Computed values

CaTbRuH6 in F-43m
functional: DFT-HSE06
remark: without scattering by electrons; metallic, and in good metals electrons carry most of the heat; the lattice part leaves out scattering by electrons, so may be too high
lattice thermal conductivity along the a axis at room temperature from the Boltzmann transport equation with HSE06: 5.36 W m-1 K-1
κ_L along b at room temperature (BTE, HSE06): 5.36 W m-1 K-1
lattice thermal cond. κ_latt ∥ c (T = 300 K, HSE06, Boltzmann eq.): 5.36 W m-1 K-1
isotropic average of κ_l at room temperature in the absence of isotopic disorder (HSE06 Boltzmann transport calculation): 5.42 W m-1 K-1
HSE06 BTE lattice thermal conductivity κ_L in the best-conducting direction at room temperature: 5.36 W m-1 K-1

BaAl2Sb2O7 in R32
functional: DFT-HSE06
lattice thermal conductivity along the a axis at room temperature from the Boltzmann transport equation with HSE06: 3.16 W m-1 K-1
κ_L along b at room temperature (BTE, HSE06): 3.16 W m-1 K-1
lattice thermal cond. κ_latt ∥ c (T = 300 K, HSE06, Boltzmann eq.): 1.98 W m-1 K-1
Λ at κ_cum/κ_L = 0.5 (HSE06 phonon BTE, 300 K): 15.2 nm
isotropic average of κ_l at room temperature in the absence of isotopic disorder (HSE06 Boltzmann transport calculation): 2.78 W m-1 K-1
relative contribution of four-phonon processes to the scattering of heat-carrying modes at room temperature, from the Boltzmann transport equation with HSE06: 15.0 %

LiNbO3-type ZnSnO3 in R3c
functional: DFT-HSE06
lattice thermal conductivity along the a axis at room temperature from the Boltzmann transport equation with HSE06: 7.37 W m-1 K-1
κ_L along b at room temperature (BTE, HSE06): 7.37 W m-1 K-1
lattice thermal cond. κ_latt ∥ c (T = 300 K, HSE06, Boltzmann eq.): 8.33 W m-1 K-1
Λ at κ_cum/κ_L = 0.5 (HSE06 phonon BTE, 300 K): 55.8 nm
isotropic average of κ_l at room temperature in the absence of isotopic disorder (HSE06 Boltzmann transport calculation): 7.78 W m-1 K-1
relative contribution of four-phonon processes to the scattering of heat-carrying modes at room temperature, from the Boltzmann transport equation with HSE06: 14.0 %

BaRu2O6 in P-31m
functional: DFT-HSE06
remark: without scattering by spins
lattice thermal conductivity along the a axis at room temperature from the Boltzmann transport equation with HSE06: 8.70 W m-1 K-1
κ_L along b at room temperature (BTE, HSE06): 8.70 W m-1 K-1
lattice thermal cond. κ_latt ∥ c (T = 300 K, HSE06, Boltzmann eq.): 3.44 W m-1 K-1
isotropic average of κ_l at room temperature in the absence of isotopic disorder (HSE06 Boltzmann transport calculation): 7.04 W m-1 K-1
HSE06 BTE lattice thermal conductivity κ_L in the best-conducting direction at room temperature: 8.70 W m-1 K-1

scheelite-type SrMoO4 in I41/a
functional: DFT-HSE06
lattice thermal conductivity along the a axis at room temperature from the Boltzmann transport equation with HSE06: 3.19 W m-1 K-1
κ_L along b at room temperature (BTE, HSE06): 3.19 W m-1 K-1
lattice thermal cond. κ_latt ∥ c (T = 300 K, HSE06, Boltzmann eq.): 2.76 W m-1 K-1
Λ at κ_cum/κ_L = 0.5 (HSE06 phonon BTE, 300 K): 11.5 nm
isotropic average of κ_l at room temperature in the absence of isotopic disorder (HSE06 Boltzmann transport calculation): 3.09 W m-1 K-1
relative contribution of four-phonon processes to the scattering of heat-carrying modes at room temperature, from the Boltzmann transport equation with HSE06: 9.7 %
observed: thermal conductivity 4.2 W/(m K) (in the basal plane, 300 K), thermal conductivity 4.2 W/(m K) (tetragonal, single crystal, along c, 300 K)

Mg4Sb2O9 in P-3c1
functional: DFT-HSE06
lattice thermal conductivity along the a axis at room temperature from the Boltzmann transport equation with HSE06: 9.76 W m-1 K-1
κ_L along b at room temperature (BTE, HSE06): 9.76 W m-1 K-1
lattice thermal cond. κ_latt ∥ c (T = 300 K, HSE06, Boltzmann eq.): 10.31 W m-1 K-1
Λ at κ_cum/κ_L = 0.5 (HSE06 phonon BTE, 300 K): 62.5 nm
isotropic average of κ_l at room temperature in the absence of isotopic disorder (HSE06 Boltzmann transport calculation): 10.08 W m-1 K-1
relative contribution of four-phonon processes to the scattering of heat-carrying modes at room temperature, from the Boltzmann transport equation with HSE06: 2.5 %

half-Heusler TiNiSn in F-43m
functional: DFT-HSE06
lattice thermal conductivity along the a axis at room temperature from the Boltzmann transport equation with HSE06: 17.89 W m-1 K-1
κ_L along b at room temperature (BTE, HSE06): 17.89 W m-1 K-1
lattice thermal cond. κ_latt ∥ c (T = 300 K, HSE06, Boltzmann eq.): 17.89 W m-1 K-1
Λ at κ_cum/κ_L = 0.5 (HSE06 phonon BTE, 300 K): 112.2 nm
isotropic average of κ_l at room temperature in the absence of isotopic disorder (HSE06 Boltzmann transport calculation): 18.89 W m-1 K-1
relative contribution of four-phonon processes to the scattering of heat-carrying modes at room temperature, from the Boltzmann transport equation with HSE06: 3.0 %
observed: thermal conductivity 9 W/(m K) (half-Heusler, 298 K, approximate value, without excess Ni), thermal conductivity 9.3 W/(m K) (300 K)

BeGeAs2 in I-42d
functional: DFT-HSE06
lattice thermal conductivity along the a axis at room temperature from the Boltzmann transport equation with HSE06: 50.98 W m-1 K-1
κ_L along b at room temperature (BTE, HSE06): 50.98 W m-1 K-1
lattice thermal cond. κ_latt ∥ c (T = 300 K, HSE06, Boltzmann eq.): 49.99 W m-1 K-1
Λ at κ_cum/κ_L = 0.5 (HSE06 phonon BTE, 300 K): 513.6 nm
isotropic average of κ_l at room temperature in the absence of isotopic disorder (HSE06 Boltzmann transport calculation): 53.54 W m-1 K-1
relative contribution of four-phonon processes to the scattering of heat-carrying modes at room temperature, from the Boltzmann transport equation with HSE06: 5.8 %